Q: What does DFT-PBE give for NiAs-type MoN in P63/mmc?
A: The density of states N(E) averaged over approximately EF ± 0.2 eV is 0.485 states/eV per atom and the average band velocity magnitude at EF is 6.752 10⁵ m/s.

Task: estimate the DFT-PBEsol result for Ge3Si3N8 in No. 5 (biaxially strained by -3% in the (001) plane).
Answer: elastic strain energy 30.06 meV/atom and average in-plane stress (tensile positive) -15.76 GPa

Q: What does DFT-PBE give for Y4Sb2Te3 in No. 215?
A: The lattice constant a is 7.177 Å, the crystal density is 4.411 g cm⁻³ and the average nearest-neighbor distance is 3.033 Å.

Q: What does DFT-PBE give for TaNb3C4 in No. 187 (biaxially strained by +2.4% in the (0001) plane, cell otherwise fixed)?
A: The calculated VBM–CBM gap is 0.0 eV.

Task: estimate the RPBE result for Cr2SeTe in Amm2 (-2.25% biaxial strain in the (100) plane).
Answer: density of states N(E) averaged over approximately EF ± 0.4 eV 0.654 states/eV per atom and largest local spin magnetic moment μ_spin 3.375 μ_B

Measurements on InN (P63mc) find a volume of 15.39 Å³/atom (diffraction).
Q: What does GFN1-xTB (tight binding) give for wurtzite InN in P63mc?
A: The V/N is 17 A^3/atom.

Task: estimate the GFN1-xTB (tight binding) result for Si2GeN4 in P21/m (-1% uniaxial strain along [010]) (remark: without LO-TO splitting).
Answer: highest-frequency Γ mode without LO–TO splitting 861 cm⁻¹

Task: estimate the HSE06@PBE result for Ca3BN3 in No. 123 ([100] axis strained by +2.25%, remaining dimensions unchanged).
Answer: calculated direct band gap 1.540 eV